1. TeP2O6ClF (space group P3): r2SCAN+D3(BJ) (remark: doubtful: two programs disagree under rev-vdW-DF2) hole mass (harmonic mean over directions) 2.208 m_e
2. Pd$_{3}$RhSc$_{4}$ (space group P4/mmm, #123): PET-MAD-S 1.6 (machine-learned potential) volume 18 Å³/atom
3. VTl2F4 (space group I4/mmm): GGA-PBEsol net magnetic moment 0.4 μB/atom
4. SmPdZn (space group P-62m): GGA-PBEsol net magnetic moment 2.0 μB/atom
5. Hg2SeTe (space group Pmn21), (010) surface, 9.0 Å film: HSE ionization energy 5.5 eV
6. CaPd2Sn, (001) film, about 11 Å thick (on the ordered crystal's own axes), with Cd for the outermost Ca: GGA-PBEsol density of states within about 0.2 eV of the Fermi level 0.498 states/eV per atom
7. CaMoO$_{6}$Sr$_{2}$ (space group P2$_{1}$/c, #14), magnesium on the calcium site, 1 in 4: AM05 calculated widest gap near the Fermi level 2.287 eV, calculated gap between filled and empty levels 2.287 eV; vs measured: undoped CaMoO6Sr2 (P21/c): band gap = 2.7 eV (powder, diffuse reflectance)
8. AgGaS2 (space group Pna21), (010) surface, 7.9 Å film: GAM (remark: doubtful: it includes the strain energy of another functional's geometry) surface energy 0.3 J/m2